Ga4Al4Se7S in P3m1 by HSE06+D3(BJ) → calculated max. energy gap near E_F 1.782 eV, calculated HOMO-LUMO energy gap ΔE_HL 1.782 eV
La3AgSnS7 in P63, substitutional I on the S site (site 3 of 3), on 1 of 28 sublattice sites by r²SCAN (remark: doubtful) → calculated max. energy gap near E_F 1.714 eV, calculated HOMO-LUMO energy gap ΔE_HL 0.274 eV
3R-CuAlO2, substitutional Se on the Al site, on 1 of 7 sublattice sites by r2SCAN-L → calculated max. energy gap near E_F 0.899 eV, calculated HOMO-LUMO energy gap ΔE_HL 0.899 eV
FeSO4 in Pmn21, neutral O-site vacancy (site 1 of 3), 24-atom supercell by r²SCAN (remark: not the ground state; doubtful) → calculated max. energy gap near E_F 1.262 eV
GaS in R-3m by BEEF-vdW → calculated max. energy gap near E_F 1.731 eV, calculated HOMO-LUMO energy gap ΔE_HL 1.731 eV; vs observed: GaS (3-layer polytype, R-3m): band gap 2.55 eV (film, room-temperature photoluminescence)
ordered GaTe0.375Se0.625 in Pm, neutral Se on the Te site (site 2 of 3), 32-atom supercell by r2SCAN+rVV10+SOC → calculated max. energy gap near E_F 0.927 eV, calculated HOMO-LUMO energy gap ΔE_HL 0.927 eV
Ac2O3 in P-3m1, substitutional N on the O site (6-fold site), on 1 of 27 sublattice sites by HSE06 → calculated max. energy gap near E_F 2.271 eV, calculated HOMO-LUMO energy gap ΔE_HL 2.271 eV, net spin magnetic moment per cell 1 Bohr magnetons
orthorhombic CaSnO3, substitutional Se on the O site (next to 2 Ca and 2 Sn), on 1 of 24 sublattice sites by HSE06 → calculated max. energy gap near E_F 3.087 eV, calculated HOMO-LUMO energy gap ΔE_HL 3.087 eV; vs observed: undoped CaSnO3 (Pnma): band gap 4.4 eV (powder, diffuse reflectance)
SrAg2S2 in I41/amd, neutral Sr-site vacancy, 30-atom supercell by HSE06 → calculated max. energy gap near E_F 2.560 eV, calculated HOMO-LUMO energy gap ΔE_HL 0.127 eV
SiP in P-3m1 by DSH → calculated max. energy gap near E_F 1.124 eV, calculated HOMO-LUMO energy gap ΔE_HL 1.124 eV; vs observed: SiP (Cmc21): band gap 1.71 eV
Ba3NiO4 in R-3c, Re substituting for Ni, 1 in 4 by mBEEF (remark: doubtful: the run may have ended in a false, metastable or unconverged electronic or spin state) → calculated max. energy gap near E_F 1.131 eV, calculated HOMO-LUMO energy gap ΔE_HL 0.000 eV
SiO2 in P1, substitutional vanadium on the Si site (site 2 of 4), on 1 of 16 sublattice sites by HSE06 (remark: doubtful) → calculated max. energy gap near E_F 3.134 eV; vs observed: undoped SiO2 (amorphous): band gap 8.9 eV (approximate)